Calculated properties

| Crystal | Symmetry | System | Method | Remark | Result | measured |
|---|---|---|---|---|---|---|
| (100)-oriented Ag4Cu surface | P4/nmm | film 7.1 angstroms in thickness | HSE12 | doubtful: it includes the strain energy of another functional's geometry | specific surface energy 0.98 J/m² | - |
| (110)-oriented La2AsSe surface | P4/mmm | film 12.1 angstroms in thickness | HSE06 | doubtful | D(E) averaged from about 0.2 eV below to about 0.2 eV above EF 0.254 states/eV per atom | - |
| BaAu3Ge | P4/nmm | - | GGA-PBEsol | - | D(E) averaged from about 0.4 eV below to about 0.4 eV above EF 0.378 states/eV per atom | - |
| ScOsGe | P-62m | - | r²SCAN | - | mean atomic volume 16.1 Å³/atom | - |
| (110)-oriented CuInSn2 surface | P4/mmm | film 4.5 angstroms in thickness | PET-OMat-S (machine-learned potential) | - | specific surface energy 0.42 J/m² | - |
| LaPt4Zn | Cmmm | - | HSE06 | - | D(E) averaged from about 0.4 eV below to about 0.4 eV above EF 0.328 states/eV per atom | - |
| AlSiP3 | Pnma | (001) surface, 9.1 Å film | SOGGA | - | ionization potential 5.07 eV | - |
| ordered Hf0.75Ti0.25SSe | Cm | 2D sheet, layer number N = 1 | MVS | - | conduction band minimum below the vacuum level 5.65 eV | - |
| Na2InBiI6 | R3 | Si_Bi, substitution level 1/4 | GGA-PBEsol | doubtful | substitution energy E_sub 1.22 eV | - |
| Ba2Zn4Ga3Ge | C222 | Ga_Zn^{0} (site 1 of 3), pure-element reservoirs, 30-atom supercell | PET-MAD-S 1.6 (machine-learned potential) | - | defect formation energy -0.42 eV | - |
| LaRhNP | P4/nmm | - | mBEEF | - | D(E) averaged from about 0.2 eV below to about 0.2 eV above EF 0.405 states/eV per atom | - |
| HgZn4SeS3Te | Pm | - | GGA-PBEsol | - | formation energy per atom -0.54 eV/atom | - |
| (100)-oriented LaRuGe surface | P4/nmm | film 8.6 angstroms in thickness | HISS | - | D(E) averaged from about 0.2 eV below to about 0.2 eV above EF 0.271 states/eV per atom | - |
| (010)-oriented Cs2HOCl surface | P21/m | film 9.3 angstroms in thickness | HISS | - | ionization potential 6.34 eV | - |
| (110)-oriented Hf4CoAg surface | P4/mmm | film 6.7 angstroms in thickness | HSE06 | doubtful: it includes the strain energy of another functional's geometry | specific surface energy 2.07 J/m² | - |
| ordered Zr0.5Ti2.5Pt2Ni | Pm | - | r²SCAN | doubtful: the cell and its end members may not have kept one structure | mixing energy relative to Ti3Pt2Ni and Zr3Pt2Ni in the P21/m structure 9.26 meV/atom | - |
| Hf4W2Al5Sn | Cm | pair in the close arrangement | GGA-PBEsol | - | D(E) averaged from about 0.4 eV below to about 0.4 eV above EF 0.614 states/eV per atom; pairwise interaction energy ΔE_int (positive = repulsive) 0.202 eV | - |
| TiZn3 | P63/mmc | (0001) surface, 4.3 Å film | r²SCAN | - | D(E) averaged from about 0.2 eV below to about 0.2 eV above EF 0.690 states/eV per atom | - |
| TaSeS | Cm | - | rev-vdW-DF2 | doubtful: it includes the strain energy of another functional's geometry | mixing energy relative to TaS2 and TaSe2 in the R-3m structure -1.279 meV/atom | - |
| MoMnGaC | P63mc | - | r2SCAN+rVV10 | - | D(E) averaged from about 0.4 eV below to about 0.4 eV above EF 0.447 states/eV per atom; electron spin polarization in an energy window around EF -29.29 %; highest spin magnetic moment among all atomic sites 2.368 Bohr magnetons | - |
| Pd6S | P-31c | Sn_Pd, substitution level 1/36 | r²SCAN | doubtful: a label or description may not fit the structure that was computed | d_avg (doped site to nearest atom) 2.699 Å | - |
| In2CuAu3Sn3 | P3m1 | - | HSE06 | - | D(E) averaged from about 0.4 eV below to about 0.4 eV above EF 0.299 states/eV per atom | - |
| (100)-oriented Co8Sn surface | I4/mmm | film 11.3 angstroms in thickness | GGA-PBEsol | - | D(E) averaged from about 0.2 eV below to about 0.2 eV above EF 1.149 states/eV per atom; electron spin polarization in an energy window around EF -65.88 %; highest spin magnetic moment among all atomic sites 1.790 Bohr magnetons | - |
| cubic diamond (carbon) | - | - | MACE-MPA-0 (machine-learned potential) | - | mean atomic volume 5.7 Å³/atom | volume 5.67 Å³/atom (diffraction) |
| Sn3Ge6Si | Cm | Al substituting for Ge (site 2 of 6), 1 in 18 | MACE-MPA-0 (machine-learned potential) | - | substitution energy E_sub 0.08 eV | - |
| (10-10)-oriented IrAl2 surface | P-62m | film 18.4 angstroms in thickness | r2SCAN+SOC | doubtful: it includes the strain energy of another functional's geometry | specific surface energy 2.00 J/m² | - |
| Sc8AgGa2 | C2/m | V_Ga^{0}, pure-element reservoirs, 33-atom supercell | r²SCAN | - | defect formation energy 2.03 eV | - |
| ordered SnS0.75Se0.25Te | P3m1 | Al_Sn (site 1 of 4), substitution level 1/12 | rev-vdW-DF2 | - | D(E) averaged from about 0.4 eV below to about 0.4 eV above EF 0.351 states/eV per atom | - |
| MgZr4Rh5 | P4/mmm | - | r²SCAN | - | formation energy per atom -0.81 eV/atom | - |
| ordered Hf0.5Ti0.5Se1.25Te0.75 | Pm | - | LDA | - | D(E) averaged from about 0.4 eV below to about 0.4 eV above EF 0.389 states/eV per atom | - |
| PdNiIn2 | Fm-3m | Ni_Pd^{0}, 32-atom simulation cell | HSE06 | - | D(E) averaged from about 0.4 eV below to about 0.4 eV above EF 0.315 states/eV per atom | - |
| SrMg2H6 | P-31m | Ca_Mg, substitution level 1/6 | AM05 | doubtful: it includes the strain energy of another functional's geometry | substitution energy E_sub -0.47 eV | - |